Calculated properties

[DFT (PBEsol)] Ge5 In2 Sn3 Sr4 Zn6 in #42, -0.75% biaxial strain in the (001) plane: theoretical energy band gap = 0.00 eV
[MS-PBEl] C₁₃H₉NSe in #19: theoretical energy band gap = 2.64 eV
[HSE06 hybrid DFT] ordered Mg₀.₆₂₅Zn₀.₃₇₅ in #65: theoretical energy band gap = 0.00 eV
[r2SCAN meta-GGA] Cu1 Ga4 Ir3 La2 in #115: theoretical energy band gap = 0.00 eV
[AM05] Ba2Y2O4IBr in P4mm, on the lattice of Sr2Y2O4IBr: theoretical energy band gap = 2.69 eV
[DFT-LDA] Nb8 Ru1 in #139: theoretical energy band gap = 0.00 eV
[r2SCAN meta-GGA] O6 Sb2 Zn1 in #12, on the lattice of ZnV2O6: theoretical energy band gap = 1.46 eV [expt.: unstrained O6 Sb2 Zn1 (P42/mnm): band gap = 3.35 eV (powder, UV-vis diffuse reflectance)]
[DD-RSH-CAM] wolframite InNbO₄: theoretical energy band gap = 5.83 eV
[LAK] Ca2 O6 Rh1 Zn1 in #12, at 10 GPa (remark: doubtful: the gap is so narrow that the bands may be crossed or inverted): theoretical energy band gap = 0.14 eV
[HSE06 hybrid DFT] Cs2RbKCd4Sb4 in C2/m, at 2 GPa: theoretical energy band gap = 0.94 eV
[HSE06 hybrid DFT] stannite-type Cu₂HgGeS₄, +2% uniaxial strain along [100]: theoretical energy band gap = 1.11 eV [expt.: unstrained Cu2HgGeS4 (high-temperature orthorhombic, Pmn21): band gap = 1.6 eV]
[HSE12s] Ba1 Ga2 Zn1 in #63: theoretical energy band gap = 0.00 eV